Task: estimate the DFT (PBEsol) result for orthorhombic HfSnS4 (Cmmm) (-2.4% (001) biaxial strain).
Answer: volume 21.9 Å³ per atom

Task: estimate the r2SCAN+D3(BJ)-ATM result for orthorhombic GaAl3As4 (Amm2) (+3% uniaxial deformation along [100]).
Answer: strain energy 7.236 meV/atom and uniaxial stress (+ tensile, − compressive) 3.378 GPa

Task: estimate the DFT (PBEsol) result for GaBAs2 (P3m1) (on the lattice of GaBP2).
Answer: average distance from each atom to its closest neighbor 2.113 Å and avg. 1NN shell distance (As site) 2.151 Å

In the lab, InP (P63mc) shows a = 4.142, c = 6.801 Å (nanostructure, X-ray diffraction). In the lab, InP (zincblende, F-43m) shows a density of 4810 kg/m³ (298 K).
Task: estimate the DFT (PBE) result for wurtzite InP (P63mc).
Answer: calculated density 4.581 g cm⁻³, average distance from each atom to its closest neighbor 2.577 Å, lattice parameter along the a axis 4.206 Å, c-axis lattice parameter 6.900 Å and average of the 4 shortest interatomic distances from the P site 2.579 Å